DFT results

full-Heusler Co2MnGa; GGA-PBE; bulk modulus 192 GPa
GeSiO4 (Fmmm), at p = 3 GPa; rigid-ion Morse (force field); average volume per atom 19.1 Å³/atom
LuTaO4 (P-4m2); GGA-PBEsol; lowest zone-center optical phonon frequency (negative if imaginary) -126.4 1/cm
La3LuO6 (Cm); r²SCAN; electron effective mass m* 1.48 m_e
AlTaO4 (C2/c); rev-vdW-DF2; calculated smallest direct gap 3.327 eV
ZrMoN2 (P-3m1), under biaxial strain of +2% in the (11-20) plane; GGA-PBE; density of states N(E) averaged over approximately E_F ± 0.2 eV 0.323 states/eV per atom; strain-induced change in total energy 15.82 meV/atom; avg. in-plane stress (+ = tension) 11.54 GPa
TiWO5 (I4mm), at 20 GPa; MACE-MPA-0 (machine-learned potential); average volume per atom 15.2 Å³/atom
orthorhombic GeS (Pnma); optB88-vdW; electron effective mass m* 0.32 m_e
Pr2NiTiO6 (Fm-3m), at p = 8 GPa; GGA-PBEsol; DOS at E_F 2.281 states/eV per atom; electron spin polarization in an energy window around E_F 82.37 %; maximum local spin moment 2.032 μB
RbLaS2 (R-3m), under biaxial strain of -2% in the (0001) plane; GGA-PBE; strain along the (0001) plane normal 1.448 %
CoAgGe2 (Pmn21), at p = 4.5 GPa; GGA-PBEsol; average volume per atom 14.7 Å³/atom
fluorite-type SrCl2 (Fm-3m); GGA-PBEsol; harmonic mean of the directional hole effective masses 1.013 m_e
BaCaRu2O6 (Imm2), on the lattice of BaSrRu2O6; HSE; calculated bandgap energy 0.00 eV
TiSnSe4, sheet, +1.6% biaxial strain in its plane; GGA-PBE (remark: doubtful); density of states N(E) averaged over approximately E_F ± 0.2 eV 0.246 states/eV per atom
HgCdSe2 (P3m1); MACE-MPA-0 (machine-learned potential); formation enthalpy -0.43 eV per atom
Cs3AgO (P63/mmc), under biaxial strain of -2% in the (10-10) plane; GGA-PBEsol; strain-induced change in total energy 2.488 meV/atom; avg. in-plane stress (+ = tension) -0.475 GPa
HfZr3TiN5 (Cm), +2.4% uniaxial strain along [001]; GGA-PBEsol; unit-cell parameter a 10.51 Å; lattice constant b 3.151 Å; unit-cell edge length c 7.951 Å; ρ 8.326 g/cm3; ⟨d_NN⟩ 2.211 Å; shortest bond length from N to its first coordination sphere 2.167 Å
RuCo2 (P-3m1), cell parameters taken from RuIr2; GGA-PBE; density of states N(E) averaged over approximately E_F ± 0.2 eV 1.667 states/eV per atom; mean Fermi speed 2.661 10⁵ m/s; electron spin polarization in an energy window around E_F -34.12 %; maximum local spin moment 1.909 μB
HfZr3O8 (Pm); GGA-PBE; average volume per atom 12.1 Å³/atom
Ba2AlTaO6 (Fm-3m); GGA-PBEsol; calculated bandgap energy 3.56 eV
Nb3MoS4Se4 (Pm); PBE+D3(BJ); formation enthalpy -0.96 eV per atom
NbWO5 (Amm2), under biaxial strain of -1.2% in the (001) plane; DFT-LDA; density of states N(E) averaged over approximately E_F ± 0.2 eV 0.453 states/eV per atom
TiSi3C4 (Cm); PET-OMAD-S (machine-learned potential) (remark: without LO-TO splitting); top zone-centre optical mode 1187 1/cm
cubic SrTiO3 (Pm-3m), (001) plane strained biaxially by +1.5%, remaining dimensions unchanged; GW (G₀W₀@PBE); calculated smallest direct gap 3.448 eV [measured: unstrained SrTiO3 (perovskite, Pm-3m): smallest direct gap 3.75 eV (ellipsometry)]
La2TlAlO6 (P4/mmm); PET-OMat-S (machine-learned potential); lowest zone-center optical phonon frequency (negative if imaginary) -233.5 1/cm
wurtzite CdS (P63mc); revPBE; calculated smallest direct gap 1.263 eV [measured: band gap 2.42 eV (bulk)]
TiS2 (P-3m1), +3% biaxial strain in the (0001) plane; DFT-LDA (remark: without LO-TO splitting); top zone-centre optical mode 359 1/cm
MgZnO2 (P3m1); GGA-PBEsol; average volume per atom 11.9 Å³/atom
6H-SiC (P63mc), started as P63mc (form 2); r2SCAN+D3(BJ); average volume per atom 10.3 Å³/atom [measured: volume 10.36 Å³/atom (6-layer polytype, diffraction)]
HfFeGe2 (Immm); GGA-PBE; net magnetic moment μ 0.27 Bohr magnetons per atom
Sr2ZrTiO6 (Fm-3m), uniaxial strain ε = -3% along [001]; r²SCAN; strain-induced change in total energy 12.84 meV/atom; σ_uniaxial (tensile > 0) -10.71 GPa
CaSO4 (F-43m); WC; average volume per atom 25.4 Å³/atom [measured: CaSO4 (Cmcm): volume 12.72 Å³/atom (diffraction)]